First-principles data

Crystal  Space group  Case  Method  Remark  Result  measured
3R-MoTe2  -  3 GPa  DFT-HSE06  -  calculated minimum vertical band gap 1.577 eV  MoTe2 (P63/mmc) at ambient pressure: smallest direct gap 1.06 eV (spectroscopic ellipsometry)
CdZnS2  Pmn21  -  HSEsol  -  calculated minimum vertical band gap 2.396 eV  -
Be2HgSSe2  Cmc21  -  DFT-HSE06  -  calculated minimum vertical band gap 2.811 eV  -
Al1 Cu1 Hf2 O6  R3  8 GPa  LAK  -  calculated minimum vertical band gap 2.142 eV  -
B2 N1 P1  P-4m2  under biaxial strain of +2.4% in the (001) plane  GW (G0W0 from PBE)  -  calculated minimum vertical band gap 1.305 eV  -
Hg3 Pb1 Se3 Te1  Cm  same cell size and shape as CdHg3TeSe3  GW (G0W0 from r²SCAN)  -  calculated minimum vertical band gap 1.649 eV  -
S5 Sb2  C2/c  -  optB86b-vdW  doubtful: the gap is so narrow that the bands may be crossed or inverted  calculated minimum vertical band gap 0.256 eV  -
ScGa2AlN4  I-4  on the lattice of ScIn2AlN4  DFT-r2SCAN  -  calculated minimum vertical band gap 2.573 eV  -
Br4 H2 K1 Tl1  I422  same cell size and shape as KTlH2Cl4  DFT-HSE06  -  calculated minimum vertical band gap 4.352 eV  -
S1 Se1 Sr2  R-3m  -  DFT-HSE06  -  calculated minimum vertical band gap 3.781 eV  -
beta-cristobalite SiO2  I-42d  +3% shear strain between [110] and [001]  DFT-HSE06  -  calculated minimum vertical band gap 7.551 eV; strain energy per atom 1.158 meV/atom; shearing stress (τ) 0.847 GPa  unstrained SiO2 (P42/mnm): optical gap 8.75 eV (single crystal, 290 K, optical absorption threshold)
NaLi2AuI4  I-42m  -  DFT (LDA)  -  calculated minimum vertical band gap 2.329 eV  -
Cd3Zn2Se2Te3  Imm2  +2% biaxial strain in the (010) plane, other dimensions held  rev-vdW-DF2  -  calculated minimum vertical band gap 0.309 eV  -
ScInGa2N4  P2/m  +1% uniaxial strain along [001]  DFT-HSE06  -  calculated minimum vertical band gap 2.052 eV  -
Ag1 In1 O8 Se2  C2/m  -  HSE03  -  calculated minimum vertical band gap 2.960 eV  -
As1 In1 O4  I4_1/amd  -  DD-RSH-CAM  -  calculated minimum vertical band gap 5.577 eV  -